Computed values

NaAgPtCl6 in P312 was studied in SevenNet-0 (machine-learned potential), where its elastic constant C44 equals 6.16 GPa, its Poisson's ratio (Hill average) equals 0.334, its longitudinal speed of sound in a polycrystal equals 2.589 km/s, its transverse speed of sound in a polycrystal equals 1.294 km/s and its elastic Debye temperature equals 147.1 K.
Within DFT (PBEsol), ZnMn3Te4 in R3m, no. 160 (remark: not the ground state) is found to have an elastic constant C44 of 10.62 GPa, a largest spin moment on one atom of 4.435 μB, a Poisson's ratio (Hill average) of 0.336, a longitudinal speed of sound in a polycrystal of 3.084 km/s, a transverse speed of sound in a polycrystal of 1.533 km/s and an elastic Debye temperature of 165.0 K.
Within r2SCAN meta-GGA, ordered In0.75Ga0.25Sb in I-42m, no. 121 is found to have an elastic constant C44 of 32.18 GPa, a Poisson's ratio (Hill average) of 0.271, a Vickers hardness (empirical estimate) of 3.760 GPa, a longitudinal speed of sound in a polycrystal of 3.773 km/s, a transverse speed of sound in a polycrystal of 2.114 km/s and an elastic Debye temperature of 217.1 K.
Within PET-OMat-S (machine-learned potential), VRuNi in P-6m2, no. 187 is found to have an elastic constant C44 of 51.00 GPa, a Poisson's ratio (Hill average) of 0.345, a longitudinal speed of sound in a polycrystal of 6.016 km/s, a transverse speed of sound in a polycrystal of 2.926 km/s and an elastic Debye temperature of 419.7 K.
Within PET-OMat-S (machine-learned potential), Sc4IrZn3 in P4/mmm, no. 123 is found to have an elastic constant C44 of 60.79 GPa, a Poisson's ratio (Hill average) of 0.292, a longitudinal speed of sound in a polycrystal of 4.735 km/s, a transverse speed of sound in a polycrystal of 2.565 km/s and an elastic Debye temperature of 324.0 K.
Experiment gives HgS (P3221) a C44 of 21.4 GPa (cinnabar, single crystal), a longitudinal speed of sound of 2.4 km/s (cinnabar) and a transverse speed of sound of 1.27 km/s (cinnabar). Experiment gives HgS (phase not stated) a Debye temperature of 152 K (calorimetric, extrapolated to 0 K). Within r2SCAN meta-GGA, alpha-HgS is found to have an elastic constant C44 of 15.09 GPa, a Poisson's ratio (Hill average) of 0.237, a longitudinal speed of sound in a polycrystal of 2.071 km/s, a transverse speed of sound in a polycrystal of 1.215 km/s and an elastic Debye temperature of 136.4 K.
Within SevenNet-l3i5 (machine-learned potential), Au6In in P4/mmm, no. 123 is found to have an elastic constant C44 of 8.11 GPa, a Poisson's ratio (Hill average) of 0.451, a longitudinal speed of sound in a polycrystal of 2.799 km/s, a transverse speed of sound in a polycrystal of 0.834 km/s and an elastic Debye temperature of 103.9 K.
Within MACE-MPA-0 (machine-learned potential), Cd3IrAu2 in P4/mmm, no. 123 (remark: doubtful: it relaxed to a cell whose proportions differ from the given one's by over 8%) is found to have an elastic constant C44 of 39.51 GPa, a Poisson's ratio (Hill average) of 0.382, a longitudinal speed of sound in a polycrystal of 3.197 km/s, a transverse speed of sound in a polycrystal of 1.399 km/s and an elastic Debye temperature of 177.7 K.
Within DFT (PBEsol), MgInAlS4 in I-4, no. 82 is found to have an elastic constant C44 of 28.16 GPa, a highest zone-centre vibration of the computed cell of 445.7 cm⁻¹, a Poisson's ratio (Hill average) of 0.290, a longitudinal speed of sound in a polycrystal of 4.424 km/s, a transverse speed of sound in a polycrystal of 2.406 km/s and an elastic Debye temperature of 278.9 K.
Within PET-OMat-S (machine-learned potential), Ti6GaAs2 in P-62m, no. 189 is found to have an elastic constant C44 of 75.52 GPa, a Poisson's ratio (Hill average) of 0.285, a longitudinal speed of sound in a polycrystal of 6.189 km/s, a transverse speed of sound in a polycrystal of 3.396 km/s and an elastic Debye temperature of 444.0 K.
When AgGaTe2 (I-42d) is measured, the longitudinal speed of sound is 2.99 km/s and the Debye temperature is 212 K (chalcopyrite). Within r2SCAN meta-GGA, chalcopyrite AgGaTe2 is found to have an elastic constant C44 of 24.82 GPa, a highest zone-centre vibration of the computed cell of 201.1 cm⁻¹, a Poisson's ratio (Hill average) of 0.327, a longitudinal speed of sound in a polycrystal of 3.472 km/s, a transverse speed of sound in a polycrystal of 1.760 km/s and an elastic Debye temperature of 187.6 K.
MgAg2TiS4 in I-42m, no. 121 was studied in SevenNet-l3i5 (machine-learned potential), where its elastic constant C44 equals 16.10 GPa, its Poisson's ratio (Hill average) equals 0.392, its longitudinal speed of sound in a polycrystal equals 4.361 km/s, its transverse speed of sound in a polycrystal equals 1.837 km/s and its elastic Debye temperature equals 216.5 K.
CsLi2AsBr6 in R-3, no. 148 was studied in PET-OMat-S (machine-learned potential), where its elastic constant C44 equals 3.33 GPa, its Poisson's ratio (Hill average) equals 0.286, its longitudinal speed of sound in a polycrystal equals 2.405 km/s, its transverse speed of sound in a polycrystal equals 1.317 km/s and its elastic Debye temperature equals 133.1 K.
PdNiIn3 in P3m1, no. 156 was studied in PET-OMat-S (machine-learned potential), where its elastic constant C44 equals 41.99 GPa, its Poisson's ratio (Hill average) equals 0.311, its longitudinal speed of sound in a polycrystal equals 4.017 km/s, its transverse speed of sound in a polycrystal equals 2.103 km/s and its elastic Debye temperature equals 260.2 K.
Within MACE-MPA-0 (machine-learned potential), Mg3Y2Lu in P4/mmm, no. 123 is found to have an elastic constant C44 of 41.33 GPa and a Poisson's ratio (Hill average) of 0.253.
AuCuGa4 in P4/mmm, no. 123 was studied in PET-OMat-S (machine-learned potential), where its elastic constant C44 equals 30.92 GPa, its Poisson's ratio (Hill average) equals 0.361, its longitudinal speed of sound in a polycrystal equals 3.584 km/s, its transverse speed of sound in a polycrystal equals 1.671 km/s and its elastic Debye temperature equals 213.2 K.
BaZnCd3 in I4mm, no. 107 was studied in PET-OMat-S (machine-learned potential), where its elastic constant C44 equals 15.16 GPa, its Poisson's ratio (Hill average) equals 0.366, its longitudinal speed of sound in a polycrystal equals 2.677 km/s, its transverse speed of sound in a polycrystal equals 1.230 km/s and its elastic Debye temperature equals 136.3 K.
Within GFN1-xTB (tight binding), Pd8Zn in I4/mmm, no. 139 is found to have an elastic constant C44 of 29.30 GPa, a Poisson's ratio (Hill average) of 0.429, a longitudinal speed of sound in a polycrystal of 3.672 km/s, a transverse speed of sound in a polycrystal of 1.295 km/s and an elastic Debye temperature of 174.9 K.
Cd2ZnSe2Te in P3m1 was studied in PET-MAD-S 1.6 (machine-learned potential), where its elastic constant C44 equals 15.55 GPa, its Poisson's ratio (Hill average) equals 0.329, its longitudinal speed of sound in a polycrystal equals 3.587 km/s, its transverse speed of sound in a polycrystal equals 1.809 km/s and its elastic Debye temperature equals 197.2 K.
Within PET-OMat-S+D3(BJ) (machine-learned potential), AgAlSnTe4 in I-4 is found to have an elastic constant C44 of 22.29 GPa, a Poisson's ratio (Hill average) of 0.301, a longitudinal speed of sound in a polycrystal of 2.890 km/s, a transverse speed of sound in a polycrystal of 1.542 km/s and an elastic Debye temperature of 161.1 K.
ZnSc2SnN4 in I-4, no. 82 was studied in MACE-MPA-0+D3(BJ) (machine-learned potential), where its elastic constant C44 equals 53.31 GPa, its Poisson's ratio (Hill average) equals 0.366, its longitudinal speed of sound in a polycrystal equals 6.025 km/s, its transverse speed of sound in a polycrystal equals 2.769 km/s and its elastic Debye temperature equals 385.9 K.
Within SevenNet-l3i5 (machine-learned potential), HfTiNbAu in P4mm, no. 99 (remark: doubtful: it relaxed to a cell whose proportions differ from the given one's by over 8%) is found to have an elastic constant C44 of 42.09 GPa, a Poisson's ratio (Hill average) of 0.418, a longitudinal speed of sound in a polycrystal of 3.888 km/s, a transverse speed of sound in a polycrystal of 1.456 km/s and an elastic Debye temperature of 184.8 K.
Cd3Sn3S2Se4 in P-3m1, no. 164 was studied in PET-OMAD-S (machine-learned potential), where its elastic constant C44 equals 27.93 GPa, its Poisson's ratio (Hill average) equals 0.353, its longitudinal speed of sound in a polycrystal equals 3.665 km/s, its transverse speed of sound in a polycrystal equals 1.748 km/s and its elastic Debye temperature equals 205.1 K.
AgGa2BiTe2 in I-4m2, no. 119 was studied in DFT (PBEsol), where its elastic constant C44 equals 23.62 GPa, its Poisson's ratio (Hill average) equals 0.333, its longitudinal speed of sound in a polycrystal equals 3.258 km/s, its transverse speed of sound in a polycrystal equals 1.630 km/s and its elastic Debye temperature equals 174.1 K.